| Crystal | Space group | Case | Method | Remark | Result | experiment |
|---|---|---|---|---|---|---|
| TaWS2Se2 | R3m | As substituting for S (next to 3 W), 25% As | rVV10 | - | N(E) within ~0.4 eV of E_F 0.577 states/eV per atom | - |
| Ti2Ni2AlBi | I-42d, tetragonal | - | HISS+SOC | - | conduction-band effective mass 0.52 m0 | - |
| Pt3Pd7 | C2/m, monoclinic | - | PBEsol | - | volume 14.7 Å3/atom | - |
| CsSnGaF6 | P1 | neutral F vacancy (site 1 of 6), 27-atom cell | HSE06 | doubtful: differences from other cells or methods may come from unequal k-meshes, smearings or other settings | largest local spin magnetic moment μ_spin 0.104 Bohr magnetons | - |
| GeSbTe3 | - | sheet | LDA | - | N(E) within ~0.4 eV of E_F 0.493 states/eV per atom | - |
| Y2Ga2Se | R-3m, rhombohedral | I substituting for Se, 1 of 7 replaced | PBEsol | - | energy of substitution 1.75 eV | - |
| VWMoMn | F-43m, cubic | - | HSE06 | - | calculated E_LUMO − E_HOMO 0.050 eV | - |
| BaLaNi2As2 | P-3m1 | (11-20) surface, 4.1 Å film | PBEsol | - | surface energy γ 1.07 J/m^2 | - |
| La2RhSe | R-3m, rhombohedral | - | PET-OMat-S (machine-learned potential) | - | bulk modulus B_0 62 GPa | - |
| MgCdCuZn3O6 | P3, trigonal | - | SevenNet-0 (machine-learned potential) | - | ΔH_f -1.39 eV per atom | - |
| AgBr3 | R-3m, rhombohedral | - | r2SCAN | - | volume 31.3 Å3/atom | - |
| CoO2 | - | sheet | PBEsol | - | N(E) within ~0.4 eV of E_F 0.765 states/eV per atom; spin polarization near the Fermi level -61.30 %; largest local spin magnetic moment μ_spin 0.744 Bohr magnetons | - |
| LaNbO4 | I41/a | Ga substituting for Nb, 1 in 8 | DD-r2SCANH | doubtful: the run may have ended in a false, metastable or unconverged electronic or spin state | calculated widest band gap in the vicinity of the Fermi level 4.408 eV; calculated E_LUMO − E_HOMO 0.000 eV | LaNbO4 (C2/c): optical gap 4.35 eV (from a fit that allows for excitons, at an unstated temperature, by diffuse reflectance, on a powder) |
| LaAl2C2 | P-3m1 | (10-11) surface, 8.2 Å film | r2SCAN | - | surface energy γ 1.36 J/m^2 | - |
| NiAgCu5 | R3m | (11-20) surface, 3.9 Å film | r2SCAN | - | work function Φ 4.39 eV | - |
| Ti6Ga2N | P4/mmm, tetragonal | neutral antisite Ga on the Ti sublattice (14-fold site), 36 atoms per supercell, pure elements as reference | HSE06 | doubtful: it includes the strain energy of another functional's geometry | formation enthalpy 2.43 eV | - |
| Hf2IrAl3 | P63/mmc | (10-10) surface, 9.0 Å film | N12 | - | work function Φ 3.59 eV | - |
| rock-salt hafnium carbide | Fm-3m, cubic | F substituting for C, 3.7% F substitution | HSE12s | - | N(E) within ~0.4 eV of E_F 0.121 states/eV per atom | - |
| InAl7PAs7 | Cm | - | r2SCAN | - | unit-cell parameter a 13.96 Å; cell parameter along the b axis 8.062 Å; c lattice constant 6.990 Å | - |
| Ca5ZnO6 | C2/m, monoclinic | In substituting for Ca (site 3 of 3), 1 of 20 replaced | PBEsol | - | calculated widest band gap in the vicinity of the Fermi level 2.934 eV; calculated E_LUMO − E_HOMO 0.000 eV | - |
| La3BiTe2 | C2/m, monoclinic | - | HISS | - | N(E) within ~0.4 eV of E_F 0.442 states/eV per atom | - |
| Sc3RhNi2Sn3 | - | slab cut parallel to the (10-10) plane, around 13 Å in thickness, indices relative to the ordered structure's axes | HSE06 | - | N(E) within ~0.2 eV of E_F 0.430 states/eV per atom | - |
| GaBiTe2(10-10) slab | R-3m, rhombohedral | thickness t = 7.6 Å | r2SCAN | - | average nearest-neighbour interatomic distance 2.935 Å; height difference between the highest and lowest nuclei in the film 7.322 Å; minimum distance between any two atoms 2.834 Å | - |
| ordered TiBr2.5I0.5 | Amm2, orthorhombic | - | rVV10 | - | volume 29.5 Å3/atom | - |